Crystal & Symmetry & System & Functional & Remark & Result & lab value \\
\hline
Br2ClCsPb & P4/mmm & - & DFT-PBE & doubtful: the cell and its end members may not have kept one structure & energy of mixing ΔE_mix (reference states: CsPbBr3 and CsPbCl3, both in space group Pm-3m) 1.217 meV/atom & - \\
HfZr3O8 & P-4m2 & Y substituting for Zr (site 1 of 2), 16.7% Y & DFT-PBE & - & maximum atom-resolved spin moment 0.089 μ_B & - \\
InGa2As3 (indium gallium arsenide) & Imm2 & (100) face, 8.2 Å thick & DFT-PBE & - & E_surf 0.49 J/m2 & - \\
Heusler Co2SnV(110) surface & - & 4.3 Å thick & DFT-r2SCAN & doubtful & magnetization M 0.19 μB per atom & - \\
InGa3Al2N6 (indium gallium aluminum nitride) & P3m1 & neutral oxygen interstitial, calculated in a cell of 36 atoms & DFT-PBE & - & calculated maximum gap around the Fermi energy 1.157 eV; calculated HOMO-LUMO gap 1.157 eV & - \\
TiTaSi2 (titanium tantalum silicide) & P-6m2 & neutral tantalum antisite on the titanium site, calculated in a cell of 36 atoms & optB88-vdW & - & DOS within ~0.4 eV of EF 0.479 states/eV per atom & - \\
Cd2GeO8PbZn2 & Pmm2 & - & MACE-MPA-0+D3(BJ) (machine-learned potential) & - & elastic Debye temperature θD 342.3 K & - \\
Li-Zn compound LiZn & - & slab cut parallel to the (111) plane, thickness ~14 Å, Cu replacing the outermost Li atoms & DFT-PBEsol & doubtful & DOS within ~0.2 eV of EF 0.330 states/eV per atom & - \\
Mo3S4Te2 & - & 2D sheet & DFT-HSE06 & doubtful & VBM depth below vacuum 5.14 eV & - \\
Fe-Co-Ni compound FeCoNi & P3m1 & (11-20) face, 6.2 Å thick & rev-vdW-DF2 & - & magnetization M 1.68 μB per atom & - \\
InGaN2 (indium gallium nitride) & Cm & neutral interstitial gallium, relative to the pure elements, supercell of 36 atoms & DFT (LDA) & doubtful: it includes the strain energy of another functional's geometry & energy of formation 5.22 eV & - \\
SSeW & Cm & - & LAK & - & calculated VBM–CBM gap 1.01 eV & SSeW (P3m1): optical gap = 1.84 eV (film, 1 layer, photoluminescence band centre) \\